Calculated properties

compound	space group	experiment	theory	energy of formation [eV per atom]
hexagonal Zr5Si3B	P63/mcm	-	DFT (r2SCAN)	-0.87
monoclinic Bi3O2S3	C2/m	-	DFT (r2SCAN)	-0.79
monoclinic Na2Ca3I8	C2/m	-	hybrid DFT (HSE06)	-1.67
cubic Mg2RuH6	Fm-3m	-	DFT (r2SCAN)	-0.40
D022 HfAl3	I4/mmm	-	DFT (r2SCAN)	-0.42
orthorhombic ordered ZnTe0.25S0.75	Pmn21	-	HSEsol	-0.84
ZrTaRu2	P4/mmm	-	DFT (r2SCAN)	-0.53
orthorhombic Li4Ti2O5	Cmmm	-	DFT (r2SCAN)	-2.59
CsMo3Se3	P63/m	-	r2SCAN+rVV10	-0.86
rhombohedral ZnIn2SnO6	R3	-	r2SCAN+rVV10	-1.84
rhombohedral La3ScS6	R-3	-	r2SCAN+rVV10	-2.40
MgSc2O4	Fd-3m	-	hybrid DFT (HSE06)	-3.43
triclinic Ca4HfN4	P-1	-	DFT (r2SCAN)	-1.35
InGaAsP	R3m	-	r2SCAN+rVV10	-0.34
trigonal TiVSnC	P-3m1	-	r2SCAN+rVV10	-0.63
orthorhombic BaCeO3	Pnma	formation enthalpy -1690 kJ/mol (298.15 K, solution calorimetry in HCl + KI)	DFT (r2SCAN)	-3.43